DFT results

Cu3Au-type Mg$_3$In, (111) facet
functional: r2SCAN
work function: 3.79 eV

Tl3ScSi2Te6 in P-31c, temperature: 600, bands: hse06, carriers: electrons, doping: 19
functional: r2SCAN's bands fitted to HSE06's (with spin-orbit coupling)
band gap of the bands used, in HSE06 with spin-orbit coupling: 1.19 eV

Mn$_3$TaO$_8$ in C2/m
functional: HSE06
largest atomic moment: 3.29 μB
magnetisation: 0.00 T
lead of parallel spins over the best other order: -4 meV per magnetic atom

ordered Cs$_{0.5}$Rb$_{0.5}$IrTaO$_6$ in Imm2
functional: HSE06
calculated least direct gap: 1.44 eV

LiMgGeSi$_2$N$_5$ in P2$_1$
functional: r2SCAN
magnetic moment: 0.00 μB/atom

RhBe$_2$ in I4/mmm
functional: r2SCAN
volume: 9.9 Å³/atom

CuBe$_2$BS$_4$ in Pnma
functional: Boltzmann equation in r2SCAN+rVV10
share of the lattice thermal conductivity that is tunnelling between modes at 300 K by the Boltzmann equation in r2SCAN: 8.86 %
ratio of the best direction's lattice thermal conductivity to the worst's at 300 K by the Boltzmann equation in r2SCAN: 1.49
lattice thermal conductivity in its worst direction at 300 K by the Boltzmann equation in r2SCAN: 3.64 W/(m K)
mean width of the phonons, as a share of their frequency, at 300 K by the Boltzmann equation in r2SCAN: 2.29 %
mean lattice thermal conductivity in r2SCAN with dispersion forces at 300 K: 4.4 W/(m K)

AlF$_3$ (aluminum fluoride) in P6$_3$22, temperature: 300
functional: r2SCAN
lattice thermal conductivity along c at 300 K by the Boltzmann equation in r2SCAN: 32.05 W/(m K)
observed: AlF3 (phase not stated): thermal conductivity 0.31 W/(m K) (cross-plane, 0.194-0.544 um film on sapphire)

ThHTe in P4/nmm
functional: r2SCAN
formation energy: -1.00 eV/atom

YMgSi in P6$_3$/mmc, (10-14) facet
functional: r2SCAN
work function: 3.73 eV

HfSi (hafnium monosilicide) in F-43m
functional: G₀W₀@r2SCAN
calculated band gap by G0W0 to which the spectrum is moved: 0.51 eV
calculated band gap by G0W0: 0.51 eV

Bi$_4$Ru$_3$IrO$_{14}$ in R-3m, (0001) facet
functional: r2SCAN
surface energy: 0.99 J/m2

LiCaCuSiS$_4$ in Pc
functional: r2SCAN
volume: 20.3 Å³/atom

CuTaO3 in C2/m, temperature: 300
functional: Boltzmann equation in the hybrid HSE06
lattice thermal conductivity in its worst direction at 300 K by the Boltzmann equation in HSE06: 2.84 W/(m K)
ratio of the best direction's lattice thermal conductivity to the worst's at 300 K by the Boltzmann equation in HSE06: 2.45
mean width of the phonons, as a share of their frequency, in HSE06 at 300 K: 2.2 %
share of the lattice thermal conductivity that is tunnelling between modes in HSE06 at 300 K: 7.00 %

CdZnInSbTe$_2$ in Cc
functional: r2SCAN+rVV10
volume: 32.5 Å³/atom

ScAsSe$_2$S in Pnma
functional: r2SCAN+rVV10
volume: 23.9 Å³/atom

AgAlTe$_2$ (silver aluminum telluride) in P-4m2
functional: HSE06
calculated band gap: 1.48 eV
observed: AgAlTe2 (I-42d): band gap 2.3 eV

K$_5$CaNi$_6$O$_{12}$ in P1
functional: r2SCAN+U
calculated band gap: 0.33 eV

WRe$_3$C$_2$ in P3m1
functional: r2SCAN
bulk modulus: 400 GPa

RbMoSbO$_6$ in Ima2
functional: HSE06
bulk modulus in HSE06: 63 GPa
shear modulus in HSE06: 38 GPa
Young's modulus in HSE06: 94 GPa

CaCd$_2$(O$_2$)$_3$ in Pbca, (001) facet
functional: r2SCAN
surface energy: 0.69 J/m2

Li$_3$UO$_3$N in Imm2
functional: HSE06
calculated band gap: 2.89 eV

Li$_6$CrF$_8$ in I4/mmm
functional: r2SCAN+U
density: 2.91 g/cm³

TiSn$_7$O$_{16}$ in Immm
functional: r2SCANh
calculated band gap: 3.34 eV

Se$_8$S in C2
functional: strained cells' stresses (r2SCAN)
longitudinal modulus, as AMSET was given it: 23 GPa

Pb$_5$As$_4$ in P-3m1
functional: optB86b-vdW
magnetic moment: 0.00 μB/atom

CoAuO$_2$ in R-3m
functional: r2SCAN+U
formation energy: -0.86 eV/atom

CrHfSbO$_6$ in P2$_1$/c
functional: r2SCAN+U
free path beyond which half of the heat is carried at 300 K by the Boltzmann equation in r2SCAN+U: 116.2 nm
share of the heat-carrying phonons' scattering that is by four-phonon collisions at 300 K by the Boltzmann equation in r2SCAN+U: 2.2 %

AlOs2O6 in P42/mnm
functional: r2SCAN
largest atomic moment: 0.56 μB
magnetisation: 0.09 T
size of the spin polarisation at Fermi level: 19 %
lead of parallel spins over the best other order: 10 meV per magnetic atom

Ir2CoGa in I4/mmm, no spin
functional: r2SCAN
density: 16.27 g/cm³
cohesive energy: 5.53 eV/atom
states at Fermi level: 0.886 per eV per atom

Sc2PtAuSnSb in Pmm2
functional: HSE06
volume: 21.9 Å³/atom

PtAu$_2$Al$_6$ in I4/mmm
functional: r2SCAN
calculated band gap: 0.00 eV